Computed values

With hybrid DFT (HSE06), we obtain for a (11-20) film of BaPdAgZn (about 9 Å thick) a DOS near E<sub>F</sub> (about ±0.2 eV) of 0.331 states/eV per atom. Calculations on the (001) facet of wolframite-type indium orthoniobate (thickness t = 7.7 Å) with DFT (r2SCAN) yield a conduction band minimum below the vacuum level of 3.71 eV. With DSH, we obtain for tetragonal strontium yttrium fluoride (SrY<sub>2</sub>F<sub>8</sub>) (space group #123) a theoretical largest gap near E<sub>F</sub> of 12.87 eV and a theoretical E<sub>LUMO</sub> − E<sub>HOMO</sub> of 12.87 eV. Calculations on tetragonal Sr-Rh-Ni-Ga compound SrRhNiGa<sub>2</sub> (space group #119) with DFT-PBEsol yield a lowest optical-branch frequency at the BZ center (negative for an imaginary mode) of 107.5 cm⁻¹. With MACE-MPA-0 (machine-learned potential), we obtain for orthorhombic Mn-Be-Sn compound Mn<sub>4</sub>BeSn<sub>7</sub> (space group #71) (middle impurity pair) a pair interaction energy E<sub>int</sub> (negative values indicate attraction) of -0.368 eV. With EAM (force field), we obtain for tetragonal Pd-Ni-Au compound Pd<sub>2</sub>NiAu (space group #123) a bulk modulus B<sub>0</sub> of 167 GPa. With GAM, we obtain for tetragonal Y<sub>2</sub>Sc<sub>4</sub>Ge<sub>3</sub>O<sub>2</sub> (space group #139) a DOS near E<sub>F</sub> (about ±0.4 eV) of 0.476 states/eV per atom. Calculations on neutral antisite La on the Al sublattice (LaAl) in tetragonal lanthanum zinc aluminum silicide (LaZnAl<sub>2</sub>Si) (space group #107) (25-atom host supercell, chemical potentials taken from the elemental phases) with WC (remark: doubtful: it includes the strain energy of another functional's geometry) yield an energy of formation of 1.67 eV. Calculations on the (010) facet of monoclinic Cd<sub>3</sub>Hg<sub>2</sub>Se<sub>2</sub>Te<sub>3</sub> (space group #8) (thickness t = 9.0 Å) with hybrid DFT (HSE06) yield a valence band maximum below the vacuum level of 5.78 eV. Calculations on tetragonal Y-Ru-Zn compound YRuZn<sub>2</sub> (space group #139) with DFT (LDA) (remark: doubtful: it includes the strain energy of another functional's geometry) yield a formation energy from the elements of -0.26 eV atom⁻¹. With hybrid DFT (HSE06), we obtain for the (110) facet of tetragonal Au-Pb compound AuPb<sub>3</sub> (space group #121) (thickness t = 8.5 Å) a theoretical VBM–CBM gap of 0.00 eV. Measurements on bulk AuPb3 (I-42m) find a band gap of 0 eV (a metal, no gap). With hybrid DFT (HSE06), we obtain for a Sb-on-As substitution (SbAs) in trigonal BaZrAs<sub>2</sub>O<sub>8</sub> (space group #147) (1 out of 6) a theoretical largest gap near E<sub>F</sub> of 5.271 eV and a theoretical E<sub>LUMO</sub> − E<sub>HOMO</sub> of 5.271 eV. With DFT-PBEsol, we obtain for Mn2Fe4Ni (space group R-3m) a bulk modulus B<sub>0</sub> of 302 GPa. With PET-OMat-S (machine-learned potential), we obtain for monoclinic In<sub>3</sub>GaNAs<sub>3</sub> (space group #8) a lowest optical-branch frequency at the BZ center (negative for an imaginary mode) of 34.96 cm⁻¹. With optB88-vdW, we obtain for a neutral Pd monovacancy (VPd) (next to 2 Cu and 10 Pd) in cubic Pd-Cu compound Pd<sub>7</sub>Cu (space group #225) (32-atom cell, Pd-rich growth conditions) (remark: doubtful: it includes the strain energy of another functional's geometry) an energy of formation of 1.08 eV. With DFT (LDA), we obtain for neutral antisite Ti on the Pd sublattice (TiPd) (5-fold site) in tetragonal strontium titanium palladium arsenide (Sr<sub>2</sub>TiPd<sub>3</sub>As<sub>4</sub>) (space group #115) (40-atom host supercell, chemical potentials taken from the elemental phases) (remark: doubtful: it includes the strain energy of another functional's geometry) an energy of formation of 0.82 eV. Calculations on hexagonal barium aluminum germanide (BaAlGe) (space group #187) with AM05 yield a DOS near E<sub>F</sub> (about ±0.4 eV) of 0.529 states/eV per atom. Calculations on trigonal Ta<sub>5</sub>VCN<sub>5</sub> (space group #156) with DFT (r2SCAN) yield a cell parameter a of 2.930 Å and a lattice parameter c of 17.02 Å. Calculations on the (100) facet of tetragonal hafnium niobium nitride (HfNb<sub>2</sub>N) (space group #129) (thickness t = 4.9 Å) with hybrid DFT (HSE06) (remark: doubtful: it includes the strain energy of another functional's geometry) yield an E<sub>surf</sub> of 2.43 J/m². Calculations on the (100) surface of Ru2Ir3Co2 (space group C2/m) (13.0 Å film) with vdW-DF2 (remark: doubtful: it includes the strain energy of another functional's geometry) yield an E<sub>surf</sub> of 2.05 J/m². Calculations on rhombohedral Pt-Au-Ag compound PtAuAg<sub>2</sub> (space group #166) with PET-OMat-S (machine-learned potential) yield a formation energy from the elements of -0.05 eV atom⁻¹. Calculations on LiAlSe2(010) (space group #33) (slab thickness = 12.4 Å) with revTPSS (remark: doubtful: it includes the strain energy of another functional's geometry) yield an E<sub>surf</sub> of 0.45 J/m². Calculations on a Zn-on-Pd substitution (ZnPd) (next to 2 Au and 10 Pd) in cubic Pd-Au compound Pd<sub>7</sub>Au (space group #225) (1 out of 28) with DFT (r2SCAN) yield a substitution energy of -1.45 eV. Calculations on Co3Cu4 (space group R3m) with r2SCAN+rVV10 yield a net spin moment of 0.77 μ_B/atom.